Computed values

At the PBE level, neutral O at an interstitial site (O_i) in rhombohedral NbTaC2 (#166) (32 atoms per supercell) shows a largest shift of a host atom of 0.364 Å.
As measured, Ni0.5Pt0.5 (alloy, Fm-3m) has an ordered moment of 0.28 μB (for Ni, magnetic diffuse neutron scattering). According to PBEsol, L10 PtNi has a density of states within about 0.2 eV of the Fermi level of 1.459 states/eV per atom, a mean Fermi velocity of 3.192 10⁵ m/s, a spin polarisation near the Fermi level of -51.92 % and a largest spin moment on one atom of 0.761 μB.
At the PBE level, orthorhombic VCu3Se2S2 (#35) (remark: doubtful) shows a mean electronic relative permittivity of 7.651 and a long-wavelength refractive index (mean over directions) of 2.766.
According to MEAM (force field), B2 MgLi (#221) has a bulk modulus of 21 GPa.
At the PBEsol level, the (0 1 0) monoclinic Ni2GeSi surface (#11) (3.4 Å thick film) shows a density of states within about 0.2 eV of the Fermi level of 0.613 states/eV per atom.
In the lab, AlN (wurtzite, P63mc) shows an electron affinity of 1.9 eV (298 K). At the r2SCAN level, the (10-10) wurtzite aluminum nitride surface (#186) (16.2 Å thick film) shows an electron affinity of 2.55 eV.
According to HSE06, a 2D slab of tetragonal lead(II) oxide (#129) (number of layers: 4) has an ionization potential of 4.68 eV.
At the PBE level, the (0 1 0) monoclinic Al5P2As3 surface (#8) (7.9 Å thick film) (remark: doubtful: it includes the strain energy of another functional's geometry) shows a surface energy of 0.78 J/m2.
According to PBE, monoclinic VTiO4 (#8) has a formation energy of -2.69 eV/atom.
At the PBEsol level, a neutral Pt antisite on the Ga site (PtGa) (5-fold site) in tetragonal Ga3PtY (#119) (25 atoms per supercell) shows a density of states within about 0.4 eV of the Fermi level of 0.433 states/eV per atom.
According to LDA, a neutral O self-interstitial (O_i) in tetragonal barium aluminum tantalate (#123) (30 atoms per supercell) has a largest shift of a host atom of 0.686 Å.
According to AM05, a slab cut parallel to the (001) plane of Pt2GeSi (film thickness ~7 Å, plane indexed on the ordered lattice, Pb replacing the outermost Ge atoms) has a density of states within about 0.2 eV of the Fermi level of 0.382 states/eV per atom.
At the PBE level, Ge incorporated on the Al sublattice (GeAl) (site 4 of 4) in monoclinic Al2InN3 (#8) (1 out of 12) shows a calculated widest gap near the Fermi level of 1.597 eV and a calculated gap between filled and empty levels of 0.000 eV.
According to PBE+D3(BJ), a sheet of tetradymite-type Sb2SeTe2 (R-3m) (2 layers) has a mean distance to the nearest neighbour of 2.983 Å, a height between the outermost atoms of 16.89 Å and a mean spacing of the layers of 9.835 Å.
At the PET-MAD-S 1.6 (machine-learned potential) level, a neutral vacancy on the S sublattice (VS) in HP3-silicon disulfide (24-atom cell, Si-rich growth conditions) shows a formation energy of 1.33 eV.
At the RPBE+D3 level, Pb incorporated on the Ga sublattice (PbGa) in cubic gallium nitride (1 out of 16) (remark: doubtful: it includes the strain energy of another functional's geometry) shows a substitution energy of 3.64 eV.